DFT results

With SCAN+rVV10, we obtain for BiSb3Te6 (Pm) an average volume per atom of 32.9 Å3/atom.
Calculations on SnZrTe4 (#10) with HSE06+D3(BJ) yield an average volume per atom of 29.5 Å3/atom.
With SG4, we obtain for SnPd2Au2Sb (#160) an average volume per atom of 20.3 Å3/atom.
Calculations on Ag3Pd (#139) with r²SCAN yield an average volume per atom of 16.6 Å3/atom.
Calculations on Hf5Mo (Cmmm) with BEEF-vdW yield an average volume per atom of 21.2 Å3/atom.
Calculations on Zn3Mg2S2Se3 (#160) with PET-OMAD-S (machine-learned potential) yield an average volume per atom of 22.4 Å3/atom.
Calculations on Ca3MnCuO5 (Imm2) with MS1 yield an average volume per atom of 12.5 Å3/atom.
Calculations on Pd2AuLa (#160) with SevenNet-0 (machine-learned potential) yield an average volume per atom of 21.8 Å3/atom.
Calculations on AlAgPdHf (#216) (under 20 GPa pressure) with r²SCAN yield an average volume per atom of 15.2 Å3/atom.
With PET-OMAD-S (machine-learned potential), we obtain for beryllium peroxide (#205) (biaxially strained by +2% in the (001) plane) an average volume per atom of 6.6 Å3/atom.
Calculations on ScBaO3 (#221) with SCAN yield an average volume per atom of 14.6 Å3/atom.
With PBEsol0, we obtain for CaSrRbO6I (#146) (under 10 GPa pressure) an average volume per atom of 13.9 Å3/atom.
With PET-OMat-S (machine-learned potential), we obtain for GaCuTi4N2 (#187) an average volume per atom of 12.9 Å3/atom.
With Hartree-Fock, we obtain for Al5Ga2As2Sb5 (#160) an average volume per atom of 28.4 Å3/atom.
With PET-OMat-S (machine-learned potential), we obtain for Cu3Mg3S4Te2 (#156) (under 4 GPa pressure) an average volume per atom of 21.4 Å3/atom.
With SevenNet-l3i5 (machine-learned potential), we obtain for A15 Ti3Ir (Pm-3n) (+1.2% biaxial strain in the (001) plane) an average volume per atom of 15.9 Å3/atom. As measured, unstrained Ti3Ir (Pm-3n) has a volume of 15.71 Å³/atom (diffraction).